Measurements on Sc2S3 (Fddd) find a band gap of 2.8 eV. According to DFT-LDA, rhombohedral scandium sesquisulfide (Sc2S3) (R-3c, rhombohedral) has a computed band gap of 1.31 eV. According to TM, trigonal IrKTe2 (P-3m1, trigonal) has a V/N of 27.5 Å³ per atom. At the r²SCAN-L level, VOCl2Br (C2/m) shows a computed band gap of 1.13 eV. Experiment gives SrCN2 (R-3m) a volume of 17.12 Å³/atom (293 K, diffraction). At the PET-OMAD-S (machine-learned potential) level, monoclinic strontium cyanamide (SrCN2) (C2/m, monoclinic) shows a V/N of 16.8 Å³ per atom.